HSE06 predicts that D022 Al3V (+1.6% uniaxial strain along [100], other dimensions held) has a calculated band gap E_g of 0.00 eV.
SOGGA gives LuTi2InC (P4/mmm) a bulk modulus K of 133 GPa.
r²SCAN+D3(BJ) predicts that SnZn3CdO6 (R3m) has a directionally averaged hole effective mass (harmonic mean) of 0.405 mₑ.
HSEsol gives β-Ga2O3 (-3% biaxial strain in the (001) plane) a calculated band gap E_g of 4.24 eV. Experimentally, unstrained Ga2O3 (monoclinic, C2/m) has a band gap of 4.9 eV.
AM05 gives SnMoW (I4/mmm) (at 1.5 GPa) a DOS near E_F (about ±0.2 eV) of 0.323 states/eV per atom.
DD-r²SCANH gives ordered FrBa0.5Sr0.5F3 (Fm-3m) a calculated band gap E_g of 10.46 eV.
LAK predicts that MgNa2Cl4 (Cmmm) has a volume of 23.3 Å^3/atom.
GAM gives GaTi2Hf (Pmmm) (remark: without LO-TO splitting) a highest phonon wavenumber at q = 0 (without LO–TO splitting) of 254 cm-1.
r2SCAN gives ZnBeSeTe (R3m) (remark: without LO-TO splitting) a highest phonon wavenumber at q = 0 (without LO–TO splitting) of 508 cm-1.
HSE06 predicts that Mg2Hg2Se3Te (P3m1) has a calculated band gap E_g of 0.84 eV.
TM predicts that ZnBa3N2O (P4/mmm) has a formation energy of -1.10 eV/atom.
optB88-vdW gives BaAu2Sn2 (I4/mmm) a volume of 27.1 Å^3/atom. When BaAu2Sn2 (P4/nmm) is measured, the volume is 25.76 Å³/atom (273 K, diffraction).